crystal & symmetry & system & theory & remark & result & experiment \\
\hline
TaZrLaN$_3$ & P2$_1$/m, monoclinic & point defect V$_{\mathrm{La}}$ (q = 0), 24-site supercell, all Δμ = 0 relative to the elemental phases & SevenNet-l3i5 (machine-learned potential) & - & formation energy 2.7 eV & - \\
Bi$_3$PtBa & P1, triclinic & point defect K$_{\mathrm{Ba}}$, 1 of 6 replaced & DFT-r2SCAN & - & length of lattice vector a 6.614 angstrom; b 6.610 angstrom; c 7.135 angstrom; average nearest-neighbor distance at the 16-coordinate dopant site 3.829 angstrom; relative change in volume per atom -0.684 % & - \\
AlGa$_3$P$_2$Sb$_2$ & P3m1, trigonal & - & DFT-PBEsol & - & softest optical mode frequency at q = 0 (negative if unstable) 39.45 cm-1 & - \\
GaAl$_3$P$_2$Sb$_2$ & Pm, monoclinic & - & DFT-PBEsol & - & arithmetic mean of the Voigt and Reuss shear moduli 34.06 GPa; VRH Young's modulus 87.00 GPa; ω$_{max}$(Γ) of the simulation cell 413.3 cm-1; enthalpy of mixing ΔH$_{mix}$ from the Pmn21 end members Ga$_2$PSb and Al$_2$PSb 17.12 meV per atom; Poisson's ratio (Voigt–Reuss–Hill average) 0.277; Vickers hardness H$_V$ from an empirical formula 5.143 GPa & - \\
Nb$_2$TiC$_2$ & C2/c, monoclinic & (110)-oriented surface, 17.8 Å thick film & SG4 & - & WF 3.5 eV & - \\
PtPd$_8$Te$_6$ & Pm, monoclinic & pair arrangement: intermediate & DFT-PBEsol & - & average DOS within approximately ±0.4 eV of the Fermi level 0.525 states/eV per atom; pair interaction energy (negative = attractive) -0.002 eV & - \\
Sn$_2$AsTe & P-3m1, trigonal & point defect P$_{\mathrm{Te}}$ (site 2 of 2), 1 of 9 replaced & DFT-HSE06 & - & energy of substitution 0.8 eV & - \\
Al$_2$In$_2$NP$_3$ & Pmm2, orthorhombic & point defect V$_{\mathrm{Al}}$ (q = 0), 32-site supercell, all Δμ = 0 relative to the elemental phases & MACE-MPA-0 (machine-learned potential) & - & formation energy 3.7 eV & - \\
zirconium monosulfide (ZrS) & I4$_1$md, tetragonal & point defect Bi$_{\mathrm{Zr}}$, 1 of 18 replaced & MACE-MPA-0 (machine-learned potential) & - & energy of substitution 3.8 eV & - \\
Hg$_2$Cd$_4$Se$_5$Te & Cm, monoclinic & point defect Te$_{\mathrm{Se}}$ (q = 0) (site 5 of 5), 36-site supercell, all Δμ = 0 relative to the elemental phases & DFT-r2SCAN & - & formation energy 0.4 eV & - \\
Cu$_7$Au$_3$ & C2/m, monoclinic & (100)-oriented surface, 19.9 Å thick film & DFT-PBEsol & - & average DOS within approximately ±0.2 eV of the Fermi level 0.270 states/eV per atom & - \\
Al$_3$Co$_2$RhHf$_3$ & P-62m, hexagonal & (10-10)-oriented surface, 11.9 Å thick film & DFT (LDA) & - & WF 4.2 eV & - \\
CuScCaS$_3$ & Cmcm, orthorhombic & point defect Sr$_{\mathrm{Sc}}$, 1 of 6 replaced & DFT-PBEsol & - & energy of substitution 1.6 eV & - \\
Co$_3$Ir & P-6m2, hexagonal & (11-20)-oriented surface, 6.4 Å thick film & DFT-r2SCAN & - & average DOS within approximately ±0.2 eV of the Fermi level 0.864 states/eV per atom; spin polarisation near the Fermi level -36.84 %; highest spin moment of any atom 2.187 μB & - \\
Ba$_3$SiO & Imma, orthorhombic & point defect N$_{\mathrm{Si}}$, 1 of 6 replaced & DFT-HSE06 & - & calculated largest energy gap near the Fermi level 0.699 eV; calculated occupied-unoccupied gap 0.000 eV & undoped Ba3SiO (orthorhombic inverse perovskite, Pnma): band gap = 0.62 eV (ceramic, 300 K, diffuse reflectance) \\
NbZr$_5$C$_6$ & C2/m, monoclinic & point defect Si$_{\mathrm{C}}$ (site 2 of 2), 1 of 18 replaced & N12 & - & energy of substitution 2.0 eV & - \\
PtFr$_5$PoO$_2$ & P4/mmm, tetragonal & point defect V$_{\mathrm{O}}$ (q = 0), 36-site supercell, all Δμ = 0 relative to the elemental phases & DFT-PBEsol & - & formation energy 3.5 eV & - \\
IrCeSr$_2$O$_6$ & P2$_1$/c, monoclinic & (010)-oriented surface, 8.8 Å thick film & DFT-HSE06 & doubtful & electron affinity χ 4.0 eV & - \\
Ta$_2$ScLaO$_8$ & P2, monoclinic & - & DFT-r2SCAN & - & electron effective mass m* 2.37 m_0 & - \\
AuLa$_2$LiO$_2$Se$_2$ & P-4m2, tetragonal & point defect Cd$_{\mathrm{Li}}$, 1 of 4 replaced & DFT-PBEsol & - & energy of substitution 2.7 eV & - \\
InIr$_2$U$_2$ & P4/mbm, tetragonal & - & TM & - & average DOS within approximately ±0.2 eV of the Fermi level 1.700 states/eV per atom; spin polarisation near the Fermi level 41.08 %; highest spin moment of any atom 1.369 μB & - \\
monoclinic europium(II) iodide & - & - & DFT-r2SCAN & - & highest spin moment of any atom 6.984 μB & - \\
UAl3 & Pm-3m & (111) surface, 9.7 Å film & MS-PBEl & not the ground state & net magnetic moment μ 0.5 Bohr magnetons per atom & - \\
MgBaS$_2$ & Pmmn, orthorhombic & (010)-oriented surface, 12.5 Å thick film & DFT-HSE06 & - & ionization potential (IP) 5.2 eV & - \\